| compound | space group | system | functional | remark | result | expt. |
|---|---|---|---|---|---|---|
| LaFe10Ga3 | Fmm2, No. 42 | - | DFT-PBE | - | E_form -0.13 eV/atom | - |
| VAu4 | I4/m, No. 87 | +2.4% biaxial strain in the (110) plane | DFT-PBE | - | average DOS within approximately ±0.2 eV of the Fermi level 0.917 states/eV per atom; spin polarization near the Fermi level 63.88 %; maximum atom-resolved spin moment 1.956 μ_B; mean in-plane stress (negative in compression) 3.389 GPa | unstrained VAu4 (I4/m): ordered moment 1 μB (for V, pulsed-field magnetization) |
| In3P2As | P3m1, No. 156 | - | DFT-PBEsol | doubtful: the gap is so narrow that the bands may be crossed or inverted | computed band-gap energy 0.14 eV | - |
| rutile tin dioxide | - | +2.4% shear strain between [001] and [100] | HSE06@PBE | - | computed band-gap energy 2.72 eV | unstrained SnO2 (rutile, P42/mnm): band gap 3.5 eV |
| wurtzite gallium arsenide | P63mc, No. 186 | - | HSE06@PBE | - | computed band-gap energy 1.12 eV | GaAs (zincblende, F-43m): band gap 1.4 eV |
| rock-salt NbC | Fm-3m | - | DFT (LDA) | - | average DOS within approximately ±0.2 eV of the Fermi level 0.362 states/eV per atom; average Fermi velocity 8.160 10⁵ m/s | - |
| beta-tin nitride | - | -2% biaxial strain in the (0001) plane | PET-OMAD-S+D3(BJ) (machine-learned potential) | - | strain energy per atom 8.251 meV atom⁻¹; mean in-plane stress (negative in compression) -3.996 GPa | - |
| ordered CdSn0.5Si0.5O3 | R3, No. 146 | -3.6% biaxial strain in the (10-10) plane | DFT-PBEsol | - | cell volume per atom 11.2 Å³/atom | - |